Simulation summary

- magnesium iodide [R-3m, rhombohedral]: PBE+D4 volume per atom 33.8 Å3/atom; vs expt.: MgI2 (P-3m1): volume 34.18 Å³/atom (150 K, diffraction)
- AlGaO3 [R3c], -0.5% uniaxial strain along [0001]: PBEsol volume per atom 9.1 Å3/atom